First-principles data

HSE06 predicts that MgSi5 [P-6m2] has a calculated band gap of 0.00 eV.
HSE06 gives LuCaNaH₆ [P-6, no. 174] (-1% biaxial strain parallel to (0001)) a calculated smallest direct gap of 4.802 eV.
HISS gives aluminum monotelluride [C2/m, no. 12] a volume of 24.5 Å³/atom.
PET-OMat-S (machine-learned potential) predicts that CoRuMo₆ [Pm-3, no. 200] has a formation energy of 0.05 eV/atom.
Experiment gives CaTiO3 (Pnma) a volume of 11.18 Å³/atom (diffraction). PBE0 gives CaTiO3 [R-3] a volume of 12.0 Å³/atom.
OFR2 gives ZnCu₂SiS₂Se₂ [Fmm2, no. 42] (remark: doubtful: it includes the strain energy of another functional's geometry) a formation energy of -0.52 eV/atom.
r²SCAN gives ZrInAgTe₃ [P2₁/m, no. 11] a volume of 30.1 Å³/atom.
r²SCAN gives Zr3RhIn3Ge2 [P-62m] a density of 8.183 g/cm³, a mean distance to the nearest neighbour of 2.767 Å, a lattice constant a of 7.155 Å, a lattice constant c of 3.966 Å and a mean distance from the In site to its 12 nearest neighbours of 3.018 Å.
MACE-MPA-0 (machine-learned potential) predicts that Ta4SbC2As [P-6m2] has a volume of 15.0 Å³/atom.
r2SCAN+D3(BJ) gives MoY₆O₁₂ [R-3, no. 148] a hole mass (harmonic mean over directions) of 2.179 m_e.
HSE06 gives In2AlGaSe4 [P1] (+1.6% biaxial strain in the (001) plane, other dimensions held) a calculated band gap of 0.94 eV.
SevenNet-0+D3(BJ) (machine-learned potential) gives PdNaO₆Br [P312, no. 149] a lowest optical phonon at the zone centre (negative if imaginary) of 134.8 cm⁻¹.
HSE06 predicts that AlGa₂Ti [I4/mmm, no. 139] has a lowest optical phonon at the zone centre (negative if imaginary) of 145.5 cm⁻¹.
PET-OMAD-S (machine-learned potential) gives HfPdGe [Pnma] a bulk modulus of 154 GPa.
PBEsol gives ZnPb₅S₆ [P-3m1, no. 164] a volume of 23.9 Å³/atom.
r²SCAN gives Au₂Ca₂PSb [P3m1, no. 156] (at 1 GPa) a density of states within about 0.2 eV of the Fermi level of 0.106 states/eV per atom.